Calculated properties

| formula | symmetry | case | functional | remark | result | experiment |
|---|---|---|---|---|---|---|
| Cu2Ni3Zn3 | Immm | -1.5% biaxial strain in the (001) plane | DFT-r2SCAN | - | first-shell Ni bond distance (max.) 2.942 angstrom; out-of-plane strain normal to (001) 0.957 % | - |
| BaIrPtSi2 | I-4m2 | - | DFT-r2SCAN | - | a-axis lattice constant 4.044 angstrom; c lattice constant 12.96 angstrom; D_calc 9.103 g/cm^3; nearest-neighbor distance averaged over all atoms 2.612 angstrom | - |
| demicheleite-(Br) (BiBrS) | Pnma | - | PET-MAD-S 1.6+D3(BJ) (machine-learned potential) | - | atomic volume 27.5 Å^3/atom | volume = 26.00 Å³/atom (diffraction) |
| Al4Mo3 | I4/mmm | - | SevenNet-l3i5 (machine-learned potential) | - | elastic stiffness coefficient c44 42.89 GPa; Poisson's ratio (Hill) 0.393 | - |
| Co6PtRh | P4/mmm | -4.5% biaxial strain in the (100) plane, other dimensions held | DFT-PBEsol | doubtful | E_strain 84.80 meV per atom | - |
| GeNi2S4 | Fd-3m | - | DFT-PBEsol | - | DOS near EF (about ±0.4 eV) 0.653 states/eV per atom; elastic stiffness coefficient c11 106.7 GPa; elastic stiffness coefficient c12 96.48 GPa; elastic stiffness coefficient c44 39.58 GPa | - |
| Li3O4V | C2/m | on the lattice of Li3NbO4 | DFT-PBEsol | - | Debye temperature ΘD from the average sound velocity 534.9 K | - |
| FeIn3 | P42/mnm | on the lattice of RuIn3 | DFT-r2SCAN | - | nearest-neighbor distance averaged over all atoms 2.700 angstrom; avg. NN distance at the Fe site (9 neighbors) 2.732 angstrom | - |
| Co2Mn2Y | I4/mmm | +1% biaxial strain in the (110) plane, other dimensions held | PBEsol+DMFT | - | calculated band gap Eg 0.00 eV | - |
| BaO6 | C2/c | +2.4% shear strain between [001] and [010] | DFT-r2SCAN | - | DOS near EF (about ±0.4 eV) 0.618 states/eV per atom; E_strain 0.627 meV per atom; stress in shear 0.507 GPa | - |
| Ag2LaSSbTe3 | Pm | on the lattice of Na2LaSbTe3S | DFT-PBEsol | - | directionally averaged hole effective mass (harmonic mean) 0.316 mₑ | - |
| SnTe2 | I4/mcm | - | DFT (LDA) | - | elastic stiffness coefficient c33 54.36 GPa; elastic stiffness coefficient c44 18.57 GPa; Poisson's ratio (Hill) 0.363 | - |
| Al3Cd3Ir2Rh4 | Pmmm | on the lattice of Ir2Rh4Al3Ga3 | DFT-PBEsol | - | DOS near EF (about ±0.4 eV) 0.336 states/eV per atom | - |
| Ga2HfMg2Rh2Zr | P-4m2 | P-4m2 order with 33% unlike pairs | PET-MAD-S 1.6 (machine-learned potential) | - | energy relative to the P-4m2 ordering with 100% unlike pairs 12.34 meV per atom | - |
| F6MgSn | P-31c | - | DFT (LDA) | - | calculated band gap Eg 4.98 eV | - |
| B2Co3Pd | Fmm2 | - | PET-OMat-S (machine-learned potential) | without LO-TO splitting | highest Γ-point phonon frequency 494 cm-1 | - |
| Al3Fe8 | R-3m | spins ferromagnetic | MS2 | doubtful: it includes the strain energy of another functional's geometry | formation enthalpy -0.18 eV/atom | - |
| NiP2Si | P-4m2 | +1% biaxial strain in the (001) plane, other dimensions held | MS2 | - | calculated band gap Eg 0.00 eV | - |
| HfSSe | P63mc | -0.75% uniaxial strain along [1-100] | DD-RSH-CAM | - | calculated direct gap Eg,dir 2.257 eV | - |
| Ge3PbSi4Y6 | P1 | -4.5% biaxial strain in the (001) plane | DFT-r2SCAN | - | first-shell Si bond distance (max.) 2.400 angstrom; out-of-plane strain normal to (001) 3.652 % | - |
| H8SrY2 | P4/mmm | - | DFT-r2SCAN | - | Hill-averaged shear modulus GH 28.96 GPa; modulus of elasticity (Hill average) 71.03 GPa; elastic stiffness coefficient c11 89.01 GPa; elastic stiffness coefficient c12 30.08 GPa; elastic stiffness coefficient c13 19.59 GPa; elastic stiffness coefficient c33 75.45 GPa | - |
| Co5Sb5V4 | I-4 | - | PET-OMat-S (machine-learned potential) | - | Hill-averaged shear modulus GH 62.93 GPa; modulus of elasticity (Hill average) 161.2 GPa; elastic stiffness coefficient c11 210.2 GPa; elastic stiffness coefficient c12 82.60 GPa; elastic stiffness coefficient c13 74.41 GPa; elastic stiffness coefficient c33 222.2 GPa | - |
| Co3CuNi2 | P3m1 | - | DFT-PBEsol | - | formation enthalpy 0.03 eV/atom | - |
| AgCl3 | R-3m | - | PET-OMat-S (machine-learned potential) | - | elastic stiffness coefficient c44 1.56 GPa; Poisson's ratio (Hill) 0.422 | - |
| AgAl4Co3 | P3m1 | - | DFT-HSE06 | - | magnetic moment per atom 0.65 μB/atom | - |
| C18H10S4 | P-1 | - | r2SCAN+D3(BJ) | doubtful | directionally averaged hole effective mass (harmonic mean) 1.487 mₑ | - |
| MgCdZn4Se6 | P3m1 | - | DFT-HSE06 | - | atomic volume 24.6 Å^3/atom | - |
| Mg4RbSb3 | P4/mmm | -0.5% uniaxial strain along [001] | DFT-r2SCAN | - | calculated band gap Eg 1.15 eV | - |
| C2H6Hg | P21/c | at 1 GPa | HSE06+D3 | doubtful | electron band mass 1.08 mₑ | - |
| Ag4SrZn | P-6m2 | +1% biaxial strain in the (0001) plane | DFT (LDA) | - | atomic volume 19.8 Å^3/atom | - |
| As4Zr3 | I-43d | - | SevenNet-l3i5 (machine-learned potential) | - | polycrystalline longitudinal elastic wave velocity vl 5.252 km s⁻¹; transverse sound velocity vt of the polycrystalline aggregate 2.426 km s⁻¹; Debye temperature ΘD from the average sound velocity 302.5 K | - |
| NiPdSi2 | P21/m | at 6 GPa | DFT-r2SCAN | - | atomic volume 13.0 Å^3/atom | - |